Simulation summary

r2SCAN run on Mg4Ga2N [I41/amd] finished: formation energy from the elements = -0.44 eV per atom
r2SCAN run on Sc2AsSe [P63/mmc, #194], (10-10) slab finished: work function = 3.66 eV
r²SCAN+rVV10 run on NaCl-type GaN finished: crystallographic density Dx = 7.43 g/cm3, decomposition energy (negative if stable) = 445 meV atom⁻¹, E_coh per atom = 4.15 eV per atom [experiment: GaN (P63mc): density = 6.095 g/cm³, cohesive energy = 4.48 eV per atom (printed per chemical bond, four bonds per atom pair)]
r2SCAN run on MgCdTeSe [R3m, #160] finished: K0 = 43 GPa
r2SCAN run on Fe3CuN [Pm-3m, #221] finished: calculated band-gap energy = 0.00 eV
r2SCAN run on AcNiSn [P21/c, #14] finished: mean energy for a set of vacant lattice sites = 1.35 eV
HSE06 run on SrCu2Sb2 [P4/nmm, #129] finished: calculated band-gap energy = 0.00 eV [experiment: band gap = 0 eV (a metal, no gap)]
r2SCAN run on TlAgTe [Pnma, #62], (100) slab (remark: perhaps lowered by a distortion) finished: surface energy = 0.32 J/m^2
r²SCAN+rVV10 run on La2AsS [R-3m] finished: calculated band-gap energy = 0.00 eV
HSEsol run on MgZn2O3 [Cmc21, #36] finished: calculated minimum direct energy gap = 3.38 eV, crystallographic density Dx = 4.85 g/cm3, decomposition energy (negative if stable) = 37 meV atom⁻¹ [experiment: MgZn2O3 (alloy, P63mc): band gap = 3.99 eV (film, optical transmission)]
r2SCAN run on Ir5Be6Ga [Immm, #71] finished: calculated band-gap energy = 0.00 eV
r2SCAN run on ZrMnFe [Amm2] finished: K0 = 107 GPa
r²SCAN+rVV10 run on CrIn3Al8Sb12 [P1, #1], (231) slab finished: surface energy = 0.68 J/m^2
LDA run on delta-Ni2Si finished: calculated band-gap energy = 0.00 eV [experiment: band gap = 0 eV (metallic, no gap)]
G0W0@r²SCAN run on Y5ScN6 [C2/m, #12] finished: calculated electronic energy gap Eg in the G0W0 approximation = 1.12 eV
r²SCAN+rVV10 run on CrBr2Cl [C2/m] (remark: the magnetic order is undecided) finished: magnetic moment per atom = 0.75 μB/atom
r2SCAN run on Pd2InSe3 [P-3m1, #164] finished: crystallographic density Dx = 7.38 g/cm3, decomposition energy (negative if stable) = 54 meV atom⁻¹, E_coh per atom = 3.49 eV per atom, DOS(EF) = 0.39 per eV per atom
r2SCAN run on Cd2Si(P2O7)2 [C2/c] finished: electronic dielectric permittivity εel (r2SCAN meta-GGA) = 2.62
HSE06 run on Al2C [P63/mmc, #194] finished: calculated band-gap energy = 0.38 eV
r2SCAN run on Be15AlSi16As32 [I-4] finished: K0 = 83 GPa
r2SCAN run on RbNi5Sb3 [Cmcm, #63] finished: crystallographic density Dx = 7.52 g/cm3, decomposition energy (negative if stable) = 72 meV atom⁻¹, E_coh per atom = 3.69 eV per atom, DOS(EF) = 0.61 per eV per atom
r2SCAN run on NaSi [C2/c] finished: static relative permittivity εr screening a point charge = 14.2
r2SCAN run on La2Fe2Ge2N [C2/m] finished: K0 = 84 GPa
r2SCAN run on Ba2CdAs2 [Ibam, #72] finished: formation energy from the elements = -1.12 eV per atom
r²SCAN+rVV10 run on Zr5CuSn3 [P63/mcm] finished: formation energy from the elements = -0.63 eV per atom
r2SCAN run on MgZr6N [P-1, #2] finished: calculated band-gap energy = 0.00 eV
r2SCAN run on LaNiGeN [P4/nmm, #129] (remark: the magnetic order is undecided) finished: magnetic moment per atom = 0.00 μB/atom
r2SCAN run on Ti5Re11 [Pm-3m, #221] finished: crystallographic density Dx = 15.99 g/cm3, decomposition energy (negative if stable) = -4 meV atom⁻¹, E_coh per atom = 7.04 eV per atom, DOS(EF) = 0.31 per eV per atom
r2SCAN run on α-WO3 [P4/nmm, #129] finished: formation energy from the elements = -2.30 eV per atom [experiment: WO3 (monoclinic, P21/c): formation enthalpy = -842.7 kJ/mol (298 K)]
r²SCAN+rVV10 run on GeAs2Te4 [R-3m, #166] finished: crystallographic density Dx = 6.32 g/cm3, decomposition energy (negative if stable) = 22 meV atom⁻¹, E_coh per atom = 2.89 eV per atom [experiment: density = 6.26 g/cm³ (trigonal, X-ray density)]
r2SCAN run on Fe4Pd [Fmmm, #69] finished: maximum magnetic moment on an individual atom = 3.00 μ_B, magnetic polarization J = 2.12 T, abs((N_↑ − N_↓)/(N_↑ + N_↓)) at EF = 57 %, E(lowest non-FM order) − E(FM) = 9 meV per magnetic atom
r2SCAN run on TcRhAl2 [Fm-3m] finished: formation energy from the elements = -0.71 eV per atom